First-principles data

formula	symmetry	case	functional	remark	calculated band gap [eV]	lab value
YTixAl1−xO3 (x = 0.875)	Pnma	chemically disordered alloy	hybrid DFT (HSE06)	-	2.20	-
CuAlxGa1−xSe2 (x = 0.875)	I-42d	chemically disordered alloy	hybrid DFT (HSE06)	-	2.11	-
In2O(PO4)	P-1	-	DFT (r2SCAN)	-	2.74	-
Sc4BiS2	Cmcm	-	DFT (r2SCAN)	-	0.00	-
BaSrZnWO6	Fm-3m	chemically disordered alloy	hybrid DFT (HSE06)	The cell didn't keep the structure that is given, since the atoms of one kind of site moved 0.11 Å together, so its values are those of a distorted form	4.54	undoped BaSrZnWO6 (Fm-3m): band gap 3.5 eV (powder, 295 K, diffuse reflectance)
Ca3Al3SbSi2O14	P321	-	DFT (r2SCAN)	-	4.89	-
(ZnxMg1−x)2PN3 (x = 0.375)	Cmc2_1	chemically disordered alloy	hybrid DFT (HSE06)	-	4.66	-
GexCd1−xSe (x = 0.625)	Pnma	chemically disordered alloy	hybrid DFT (HSE06)	The cell didn't keep the structure that is given, since its atoms moved up to 3.0 Å from their sites and it was strained by 4%, so its values are those of a distorted form	1.60	-
NiPt4	I4/m	-	DFT (r2SCAN)	-	0.00	-
ZnTe1−xSx (x = 0.378)	F-43m	chemically disordered alloy	hybrid DFT (HSE06)	-	2.16	-
CuAlxIn1−xS2 (x = 0.75)	I-42d	chemically disordered alloy	hybrid DFT (HSE06)	-	2.41	-
HgxGe1−xTe (x = 0.933)	F-43m	chemically disordered alloy	hybrid DFT (HSE06)	-	0.31	-